Computed values

Compound  Symmetry  System  Method  Remark  Result  lab value
Cu2GeSeS2  Cmc21  -  the RPA on formation and cohesion (on r²SCAN's orbitals)  -  random-phase-approximation (RPA) formation energy -0.38 eV atom⁻¹; RPA cohesive energy 3.42 eV atom⁻¹  -
InSbTe3  R3m  (11-20) surface  r²SCAN+rVV10  -  surface energy 0.43 J m⁻²  -
MnIr3  P63/mmc  -  r²SCAN+DMFT at 600 K with a fixed double counting, paramagnetic  -  DMFT-calculated electronic gap of the paramagnet 0.0 eV; maximum DMFT instantaneous local moment √⟨m_z²⟩ 2.45 μB; largest long-time local moment (z component, paramagnetic DMFT) 1.30 μB  -
Cu2ZnGeTeS3(20-1) surface  Cm  -  r2SCAN meta-GGA  may be polar  surface energy 0.46 J m⁻²  -
NiAs-type TiSb  P63/mmc  (11-23) surface  r2SCAN meta-GGA  -  work function Φ 4.32 eV  -
ScInTe3  Cmc21  -  r²SCAN+rVV10  -  bulk modulus B0 27 GPa  -
Ruddlesden-Popper Sr2FeO4(110) surface  -  -  r2SCAN meta-GGA  -  surface energy 0.82 J m⁻²  -
ScAs3Te6  P2_1/m  -  r²SCAN+rVV10  -  magnetic moment per atom 0.00 μ_B/atom  -
rhombohedral Sb2Te3  R-3m  -  r²SCAN+rVV10  -  cell volume per atom 32.8 A^3/atom  volume = 31.97 Å³/atom (302 K, diffraction)
Mo2O5  I-4  -  r²SCAN+U  -  bulk modulus B0 144 GPa  -
Sr3AlAs3  Cmce  -  HSE06 hybrid DFT  -  calculated lowest direct bandgap 1.59 eV; calculated Eg (with SOC) 1.52 eV  -
super-tetragonal BiFeO3(111) surface  -  -  r²SCAN+U  -  surface energy 0.96 J m⁻²  -
Ba3CoO5  I4/mcm  -  r²SCAN+U  -  bulk modulus B0 78 GPa  -
ThCr2Si2  I4/mmm  -  r2SCAN meta-GGA  -  cell volume per atom 17.9 A^3/atom  -
KCdAs  P4/nmm  -  AFQMC on cohesion (with the RPA's size correction)  -  cohesive energy from auxiliary-field quantum Monte Carlo 2.11 eV atom⁻¹; relative correlation contribution to the cohesive energy 56.7 %  -
tetragonal WO3  P4/nmm  -  HSE06 hybrid DFT  -  magnetic moment per atom 0.00 μ_B/atom  -
Fe5Ir7  Cmmm  (061) surface  r2SCAN meta-GGA  -  work function Φ 5.11 eV  -
Pb2TiO(SeO3)2ClF(10-2) surface  P2_1  -  r²SCAN+rVV10  -  surface energy 0.46 J m⁻²  -
Zr8Bi  I4/mmm  -  r2SCAN meta-GGA  -  magnetic moment per atom 0.00 μ_B/atom  -
Ti2Mn3Ge  P63/mmc  -  r2SCAN meta-GGA  -  bulk modulus B0 95 GPa  -
oP10-CrB4  -  -  r2SCAN meta-GGA  -  magnetic moment per atom 0.00 μ_B/atom  -
Ba3CrN3(10-12) surface  P6_3/m  non-spin-polarized  r2SCAN meta-GGA  -  surface energy 0.62 J m⁻²  -
CaBeSi2As4  I-4  -  HSE06 hybrid DFT  -  calculated lowest direct bandgap 1.56 eV  -
elpasolite Rb2NaAlF6  Fm-3m  -  r2SCAN meta-GGA  -  cell volume per atom 14.2 A^3/atom  -